First-principles data

1. ordered Sc0.6In0.4N (R-3m), tin incorporated on the indium sublattice (Sn_In), 1 in 6: PBEsol length of lattice vector a 3.226 angstrom, cell length c 39.03 angstrom, average distance from the dopant site to its 6 nearest neighbors 2.237 angstrom, change in cell volume per atom -0.171 %
2. Fe5CoPt2Ni2 (Pmm2), copper incorporated on the iron sublattice (Cu_Fe) (next to 4 Co, 4 Fe and 4 Pt), 10% Cu: PBEsol length of lattice vector a 2.604 angstrom, b 3.537 angstrom, cell length c 12.94 angstrom, average distance from the dopant site to its 12 nearest neighbors 2.575 angstrom, change in cell volume per atom 0.038 %
3. PtCuAsS2 (Cmc2_1), antimony incorporated on the platinum sublattice (Sb_Pt), 1 in 6: PBEsol length of lattice vector a 3.791 angstrom, b 15.78 angstrom, cell length c 5.928 angstrom, average distance from the dopant site to its 6 nearest neighbors 2.645 angstrom, change in cell volume per atom 3.441 %
4. Cd2ZnS2Se (Imm2): PBEsol length of lattice vector a 4.069 angstrom, b 12.16 angstrom, cell length c 5.795 angstrom, mass per unit volume 5.019 g/cm³, average nearest-neighbor distance 2.410 angstrom, shortest nearest-neighbor distance 2.319 angstrom
5. Al4TeSeS2 (P3m1), chlorine incorporated on the sulfur sublattice (Cl_S) (site 1 of 2), 1 in 8: PBE+D3(BJ) length of lattice vector a 3.733 angstrom, cell length c 16.17 angstrom, average distance from the dopant site to its 3 nearest neighbors 2.628 angstrom, change in cell volume per atom 0.609 %
6. WMoS2Te2 (P3m1): PBE+D3(BJ) length of lattice vector a 3.313 angstrom, cell length c 25.82 angstrom
7. ordered Hf0.75Ti0.25N (Pm-3m), zirconium incorporated on the titanium sublattice (Zr_Ti), 1 in 4: PBEsol length of lattice vector a 4.452 angstrom, average distance from the dopant site to its 6 nearest neighbors 2.280 angstrom, change in cell volume per atom 1.138 %
8. Sr2ZrTiO6 (I4/m), fluorine incorporated on the oxygen sublattice (F_O) (4-fold site), 16.7% F: PBEsol length of lattice vector a 5.662 angstrom, cell length c 8.151 angstrom, average distance from the dopant site to its 2 nearest neighbors 2.191 angstrom, change in cell volume per atom 2.705 %
9. Sn3S4Se2 (C2/m): PBE+D3(BJ) length of lattice vector a 13.51 angstrom, b 3.725 angstrom, cell length c 8.687 angstrom, mass per unit volume 5.023 g/cm³, average nearest-neighbor distance 2.602 angstrom, β (conventional cell) 103.8 deg
10. PtMoO4 (Cmmm): PBEsol length of lattice vector a 6.535 angstrom, b 6.723 angstrom, cell length c 3.012 angstrom
11. boehmite (HAlO2) (Cmc2_1): PBE+D3(BJ) length of lattice vector a 2.873 angstrom, b 11.91 angstrom, cell length c 3.719 angstrom, mass per unit volume 3.130 g/cm³, average nearest-neighbor distance 1.446 angstrom, average layer-to-layer distance 5.957 angstrom [observed: a = 2.876, b = 12.24, c = 3.709 Å (diffraction, on the paper's own axes); HAlO2 (phase not stated): density = 3.01 g/cm³]
12. GaAl5As6 (P3m1), cadmium incorporated on the gallium sublattice (Cd_Ga), 1 in 4: PBEsol length of lattice vector a 4.013 angstrom, cell length c 19.89 angstrom, average distance from the dopant site to its 4 nearest neighbors 2.578 angstrom, change in cell volume per atom 0.631 %
13. NiAs-type SnCu: LDA length of lattice vector a 4.077 angstrom, cell length c 4.936 angstrom [observed: a = 4.19, c = 5.08 Å (NiAs type)]
14. ordered Hg0.5Mg0.5Se (P6_3mc), bromine incorporated on the selenium sublattice (Br_Se) (next to 1 Hg and 3 Mg), 1 in 16: r2SCAN length of lattice vector a 4.337 angstrom, cell length c 14.04 angstrom, average distance from the dopant site to its 4 nearest neighbors 2.951 angstrom, change in cell volume per atom 2.459 %
15. Ta2O5 (Cmmm): PBEsol length of lattice vector a 3.845 angstrom, b 13.01 angstrom, cell length c 3.863 angstrom, mass per unit volume 7.595 g/cm³, average nearest-neighbor distance 1.936 angstrom, shortest nearest-neighbor distance 1.903 angstrom [observed: Ta2O5 (phase not stated): density = 8.2 g/cm³ (printed as specific gravity)]
16. LuNbO4 (P2/c): r2SCAN length of lattice vector a 5.058 angstrom, b 5.361 angstrom, cell length c 5.257 angstrom
17. HfN (Immm): PBEsol length of lattice vector a 3.175 angstrom, b 3.176 angstrom, cell length c 4.488 angstrom, mass per unit volume 14.13 g/cm³, average nearest-neighbor distance 2.244 angstrom, mean bond length at the Hf site for 6-fold coordination 2.245 angstrom [observed: HfN (NaCl type, Fm-3m): density = 13.6 g/cm³]
18. delta-MoN (P6_3mc), boron incorporated on the nitrogen sublattice (B_N) (site 2 of 2), 12.5% B: PBEsol length of lattice vector a 5.703 angstrom, cell length c 5.658 angstrom, average distance from the dopant site to its 6 nearest neighbors 2.179 angstrom, change in cell volume per atom 1.246 %
19. MnBi2Se2Te2 (R3m): rev-vdW-DF2 length of lattice vector a 4.195 angstrom, cell length c 39.58 angstrom, mass per unit volume 7.317 g/cm³, average nearest-neighbor distance 2.887 angstrom, average layer-to-layer distance 13.19 angstrom
20. TeS3 (Im-3m), phosphorus incorporated on the tellurium sublattice (P_Te), 1 in 8: PBE length of lattice vector a 5.479 angstrom, average distance from the dopant site to its 6 nearest neighbors 2.501 angstrom, change in cell volume per atom -1.629 %
21. Sc2InAlN4 (P2/m): r2SCAN length of lattice vector a 5.382 angstrom, b 3.169 angstrom, cell length c 5.487 angstrom
22. Sr2In2GaPb (P3m1), gold incorporated on the gallium sublattice (Au_Ga), 1 in 4: PBE length of lattice vector a 5.030 angstrom, cell length c 8.338 angstrom, average distance from the dopant site to its 3 nearest neighbors 2.895 angstrom, change in cell volume per atom -3.646 %
23. CuFeMn2O6 (R3): PBEsol length of lattice vector a 4.881 angstrom, cell length c 13.70 angstrom
24. Ge2SiC (P-4m2), phosphorus incorporated on the germanium sublattice (P_Ge), 1 in 16: r2SCAN length of lattice vector a 3.573 angstrom, cell length c 5.102 angstrom, average distance from the dopant site to its 4 nearest neighbors 2.091 angstrom, change in cell volume per atom -0.709 %
25. AgCu (P4/nmm), cadmium incorporated on the copper sublattice (Cd_Cu), 12.5% Cd: r2SCAN length of lattice vector a 2.883 angstrom, cell length c 7.199 angstrom, average distance from the dopant site to its 12 nearest neighbors 2.786 angstrom, change in cell volume per atom 3.834 %
26. ScAg2, thin (001)-oriented layer, about 14 Å thick: PBE length of lattice vector a 3.568 angstrom, average nearest-neighbor distance 2.932 angstrom, distance between the outermost atomic planes 12.02 angstrom
27. MgZn5S3Se3 (P3m1), Al substituting for Zn (site 1 of 5), 1 in 15: PBEsol length of lattice vector a 3.950 angstrom, cell length c 19.28 angstrom, average distance from the dopant site to its 4 nearest neighbors 2.386 angstrom, change in cell volume per atom 1.586 %
28. In2GeSiO7 (Cm), phosphorus incorporated on the oxygen sublattice (P_O) (site 1 of 5), 1 in 21: r2SCAN length of lattice vector a 6.782 angstrom, b 8.910 angstrom, cell length c 4.852 angstrom, mean dopant–nearest-neighbour distance 2.191 angstrom, change in cell volume per atom 3.966 %
29. GeSi3 (Cmcm), P substituting for Si (next to 1 Ge and 3 Si), 1 in 24: PBEsol length of lattice vector a 7.745 angstrom, b 10.90 angstrom, cell length c 3.885 angstrom, average distance from the dopant site to its 4 nearest neighbors 2.359 angstrom, change in cell volume per atom -0.667 %
30. theta-Al2Cu (I4/mcm): PBEsol length of lattice vector a 5.996 angstrom, cell length c 4.832 angstrom, mass per unit volume 4.492 g/cm³, average nearest-neighbor distance 2.511 angstrom, shortest nearest-neighbor distance 2.416 angstrom [observed: a = 6.06 Å (C16), density = 4.36 g/cm³ (θ)]
31. PdPtGe (P1): PBE length of lattice vector a 3.536 angstrom, b 6.742 angstrom, cell length c 6.781 angstrom
32. Mo3Co3Ge2Si2 (Pm): r2SCAN length of lattice vector a 5.860 angstrom, b 3.548 angstrom, cell length c 6.690 angstrom, mass per unit volume 7.952 g/cm³, average nearest-neighbor distance 2.319 angstrom, β (conventional cell) 90.08 deg